Computed values

formula & symmetry & lab value & theory & result \\
\hline
BaHPO$_{4}$·H$_{2}$O & No. 4 & - & an optimally tuned hybrid (PBE-based, with a spin-orbit correction) & computed difference between the minimum direct gap and the fundamental gap with the optimally tuned hybrid functional 0.16 eV \\
TiCrBeB$_{3}$ & No. 55 & - & r2SCAN meta-GGA & theoretical density 4.61 g cm⁻³; formation energy ΔE$_{cp}$ relative to the most competing phases 163 meV atom⁻¹; E$_{coh}$ 5.64 eV/atom; density of states at the Fermi level 0.31 per eV per atom \\
CeZrAs$_{4}$ & No. 31 & - & r2SCAN meta-GGA & volume 21.1 Å³ per atom \\
NaGaV2Cl6 & P312 & - & r²SCAN+U & maximum local moment m$_{max}$ 2.51 Bohr magnetons; volume magnetization μ$_{0M}$ 0.00 T; energy by which FM order is favored over the best competing order -5 meV per magnetic atom \\
YMg2Rh4Bi & P4/mmm & - & r2SCAN meta-GGA & magnetic moment per atom 0.00 Bohr magnetons per atom \\
FrIF & No. 139 & - & r2SCAN meta-GGA & magnetic moment per atom 0.00 Bohr magnetons per atom \\
thorium titanate (ThTi$_{2}$O$_{6}$) & No. 15 & volume = 12.07 Å³/atom (diffraction) & DFT (PBE) & volume 12.4 Å³ per atom \\
K$_{2}$U$_{3}$O$_{9}$ & No. 99 & - & r²SCAN+U & formation energy from the elements -3.17 eV/atom \\
Bi2UO6 & P-3m1 & - & r2SCAN meta-GGA & formation energy from the elements -2.21 eV/atom \\
B-type europia & - & Eu2O3 (Ia-3): volume = 16.05 Å³/atom (diffraction) & r2SCAN meta-GGA & volume 14.6 Å³ per atom \\
PdZr$_{2}$O$_{5}$ & No. 65 & - & r2SCAN meta-GGA & volume 14.8 Å³ per atom \\
Rb$_{4}$N$_{5}$(N$_{3}$)I$_{2}$ & No. 38 & - & HSE06 hybrid DFT & computed band gap E$_{g}$ 4.40 eV \\
Ba$_{3}$Bi$_{2}$TeO$_{9}$ & No. 165 & - & r2SCAN meta-GGA & formation energy from the elements -2.10 eV/atom \\
Li2Se & P4/nmm & Li2Se (Fm-3m): volume = 18.05 Å³/atom (diffraction), formation enthalpy = -425.8 kJ/mol (electrochemistry and calorimetry) & a learned potential, on a structure that the potential relaxed and DFT didn't & volume after relaxation with a machine-learning interatomic potential instead of DFT 17.13 Å³ per atom; MLIP formation energy (MLIP-relaxed structure, no DFT relaxation) -1.416 eV/atom; ML-potential decomposition energy (negative if stable, structure relaxed by the potential and not by DFT) 48 meV atom⁻¹ \\
Eu$_{2}$H$_{2}$Se & No. 164 & - & DFT (PBE) & theoretical density 6.36 g cm⁻³; formation energy ΔE$_{cp}$ relative to the most competing phases 24 meV atom⁻¹; E$_{coh}$ 3.35 eV/atom; density of states at the Fermi level 0.76 per eV per atom \\
monoclinic rhenium dioxide & - & density = 11.4 g/cm³ (distorted rutile) & r2SCAN meta-GGA & theoretical density 11.14 g cm⁻³; formation energy ΔE$_{cp}$ relative to the most competing phases 86 meV atom⁻¹; E$_{coh}$ 5.97 eV/atom; density of states at the Fermi level 0.09 per eV per atom \\